{"compound": "NaAuSe", "space_group": "P4/nmm, tetragonal", "method": "PBE", "mean atomic volume [Å³ per atom]": 22.2}
{"compound": "V11CoB8", "space_group": "P2/m, monoclinic", "method": "PBE", "mean atomic volume [Å³ per atom]": 9.8}
{"compound": "VMoN2", "space_group": "P-3m1, trigonal", "system": "+1.5% biaxial strain parallel to (0001)", "method": "CHGNet 0.3.0 (machine-learned potential)", "mean atomic volume [Å³ per atom]": 9.5}
{"compound": "CaSc2SnO6", "space_group": "R-3, rhombohedral", "method": "PBE", "mean atomic volume [Å³ per atom]": 13.5}
{"compound": "BiSbS3", "space_group": "C2, monoclinic", "method": "PBE", "mean atomic volume [Å³ per atom]": 28.9}
{"compound": "ordered Rb0.5Na0.5LiCl3", "space_group": "P4/mmm, tetragonal", "system": "4.5 GPa", "method": "vdW-DF2", "mean atomic volume [Å³ per atom]": 21.7}
{"compound": "Ba2ZrSnO6", "space_group": "P4/mmm, tetragonal", "method": "rigid-ion Morse (force field)", "mean atomic volume [Å³ per atom]": 14.4}
{"compound": "In3Ga2P2As3", "space_group": "R3m", "system": "at 3 GPa", "method": "r2SCAN", "mean atomic volume [Å³ per atom]": 24.1}
{"compound": "AlP", "space_group": "R-3m", "method": "GFN1-xTB (tight binding)", "mean atomic volume [Å³ per atom]": 22.8}
{"compound": "B4 zinc(II) oxide", "system": "+3% biaxial strain parallel to (11-20)", "method": "PBE", "mean atomic volume [Å³ per atom]": 12.8, "experiment": "unstrained ZnO (P63mc): volume = 11.90 Å³/atom (293 K, diffraction)"}
{"compound": "In3AsSb2", "space_group": "I-4m2, tetragonal", "method": "r2SCAN", "mean atomic volume [Å³ per atom]": 32.9}
{"compound": "Eu3Co3Zn", "space_group": "Cmcm, orthorhombic", "method": "PBE+U", "mean atomic volume [Å³ per atom]": 21.9}
{"compound": "ordered Sn0.5Si0.5O2", "space_group": "C2/m, monoclinic", "system": "-2% biaxial strain parallel to (100)", "method": "PBEsol", "mean atomic volume [Å³ per atom]": 18.7}
{"compound": "Ag2CuSn3", "space_group": "P63/mmc, hexagonal", "method": "MACE-MPA-0 (machine-learned potential)", "mean atomic volume [Å³ per atom]": 22.5}
{"compound": "InGaP2", "space_group": "Cm", "system": "at 0.5 GPa", "method": "PBEsol", "mean atomic volume [Å³ per atom]": 22.4}
{"compound": "Pb3ZrTi2O9", "space_group": "Pm, monoclinic", "method": "PBE", "mean atomic volume [Å³ per atom]": 14.4}